DFT results

orthorhombic PtTa (001) surface (space group Pmma), 9.9 Å thick | MVS | work function Φ: 3.91 eV
ordered In₀.₂₅Ga₀.₇₅Se, ultrathin sheet | r2SCAN+rVV10 (remark: doubtful) | ionization energy: 6.16 eV
orthorhombic Ba₂As (space group Pnma), neutral barium vacancy (V_{Ba}) (10-fold site), calculated in a cell of 24 atoms | DFT-LDA | electronic DOS in a window of about ±0.4 eV centered on the Fermi energy: 0.814 states/eV per atom
scheelite-type ZrGeO₄, substitutional silicon impurity at the oxygen site (Si_{O}), doped with 12.5% silicon | r2SCAN meta-GGA | computed maximum gap around the Fermi energy: 2.446 eV | computed energy separation between the highest filled and lowest empty states: 2.446 eV
tetragonal Al₃IrLa (space group I4mm) | DFT (PBEsol) | electronic DOS in a window of about ±0.4 eV centered on the Fermi energy: 0.613 states/eV per atom
Nb5Si3 (space group I4/mcm), Au substituting for Nb (11-fold site), 10% Au | r2SCAN+SOC | electronic DOS in a window of about ±0.4 eV centered on the Fermi energy: 0.419 states/eV per atom
trigonal ordered YPt₂In₀.₅Al₀.₅ (101̄0) surface (space group P3̄m1), 7.7 Å thick | DFT (PBEsol) | computed E_gap: 0.00 eV
orthorhombic CdFr₂Te₂ (space group Ibam), substitutional sulfur impurity at the tellurium site (S_{Te}), 1 out of 12 | DFT (PBEsol) | computed maximum gap around the Fermi energy: 1.601 eV | computed energy separation between the highest filled and lowest empty states: 1.601 eV
tetragonal Ga₂Zn₆Y (space group P4/mmm), substitutional titanium impurity at the yttrium site (Ti_{Y}), 1 out of 4 | HSE06 hybrid DFT | electronic DOS in a window of about ±0.4 eV centered on the Fermi energy: 0.245 states/eV per atom
trigonal CeCs₂Cl₆ (space group P3̄m1) | MACE-MPA-0+D3(BJ) (machine-learned potential) | heat of formation: -2.30 eV per atom; vs measured: CeCs2Cl6 (phase not stated): formation enthalpy -1974.1 kJ/mol (298 K)
tetragonal GaAu₂CaGe (100) surface (space group P4/nmm), 8.6 Å thick | DFT-LDA (remark: doubtful) | electronic DOS in a window of about ±0.2 eV centered on the Fermi energy: 0.492 states/eV per atom
In3PAs2 (space group I-4m2), (100) surface, 8.5 Å film | DFT (PBEsol) | computed minimum direct band gap: 0.935 eV; vs measured: bulk In3PAs2 (alloy, F-43m): band gap 0.7 eV (0 K, transmission edge and photoluminescence)
TiWB2 (space group Pmc21), neutral B interstitial, 32-atom cell, from the pure elements | mBEEF (remark: doubtful: it includes the strain energy of another functional's geometry) | defect formation enthalpy ΔH_f: 3.89 eV
trigonal Cs₃F₂Cl (112̄0) surface (space group P3̄m1), 11.0 Å thick | HSE06 hybrid DFT | surface formation energy: 0.19 J m-2
monoclinic TiCl₃ (space group C2/c) | OFR2 | total magnetic moment per atom: 0.25 μB per atom
monoclinic Ga₂TiF₈ (010) surface (space group C2/m), 10.3 Å thick | HISS+SOC | electron affinity χ: 5.06 eV
Ca2Ta2O7 (space group C2/m), (110) surface, 5.4 Å film | DFT (PBEsol) | ionization energy: 6.84 eV
orthorhombic ordered ScSBr₀.₅I₀.₅ (space group Pmm2), ultrathin sheet, 2 layers thick | DFT-LDA (remark: doubtful) | electron effective mass m*: 0.85 mₑ
FePt4Pd4 (space group I4/mmm), (110) surface, 11.6 Å film | HSE06 hybrid DFT (remark: doubtful: it includes the strain energy of another functional's geometry) | surface formation energy: 1.67 J m-2
rhombohedral Au₃BaSi (space group R3), neutral gold vacancy (V_{Au}), calculated in a cell of 35 atoms | SG4 | electronic DOS in a window of about ±0.4 eV centered on the Fermi energy: 0.327 states/eV per atom
tetragonal AlZn₂BaGe (space group I4mm) | HSE06 hybrid DFT | electronic DOS in a window of about ±0.4 eV centered on the Fermi energy: 0.271 states/eV per atom
tetragonal VTaGe (100) surface (space group P4/nmm), 8.9 Å thick | MGGAC | electronic DOS in a window of about ±0.2 eV centered on the Fermi energy: 0.649 states/eV per atom
orthorhombic OsOF₃ (space group Cmcm), ultrathin sheet, 2 layers thick | HSE06+D3(BJ) | work function Φ: 8.32 eV
monoclinic Sn₆In₅ (space group C2/m) | r2SCAN meta-GGA | heat of formation: 0.09 eV per atom
BaLa2Zn3 (space group P4/mmm), neutral Zn-on-La antisite, 24-atom cell, from the pure elements | WC (remark: doubtful: it includes the strain energy of another functional's geometry) | defect formation enthalpy ΔH_f: 1.68 eV
monoclinic AlAg₂ (space group Cm), neutral silver vacancy (V_{Ag}) (site 3 of 4), calculated in a cell of 36 atoms | OFR2 | electronic DOS in a window of about ±0.4 eV centered on the Fermi energy: 0.288 states/eV per atom
hexagonal Au₃Co₂Hf₃ (101̄0) surface (space group P6̄2m), 18.0 Å thick | r2SCAN meta-GGA | surface formation energy: 2.39 J m-2
hexagonal AgAu₃Pd₃ (0001) surface (space group P6₃/m), 11.7 Å thick | HSE06 hybrid DFT (remark: doubtful: it includes the strain energy of another functional's geometry) | surface formation energy: 1.01 J m-2
Cu2CdSiS4 (space group I-42m) | DFT-LDA | frequency of the lowest Γ-point optical mode (negative values denote imaginary frequencies): 61.00 cm⁻¹
tetragonal Ge₃Si₂C (space group I4̄m2) | MACE-MPA-0 (machine-learned potential) | volume: 17.8 Å^3/atom
tetragonal Ta₂HfGe₂ (100) surface (space group P4/mbm), 13.9 Å thick | HSE06 hybrid DFT | electronic DOS in a window of about ±0.2 eV centered on the Fermi energy: 0.409 states/eV per atom
Ni₂PtCo₂, (101̄1) surface slab, film thickness ~9 Å, plane indexed on the ordered lattice, Mn replacing the outermost Co atoms | r2SCAN meta-GGA | total magnetic moment per atom: 1.36 μB per atom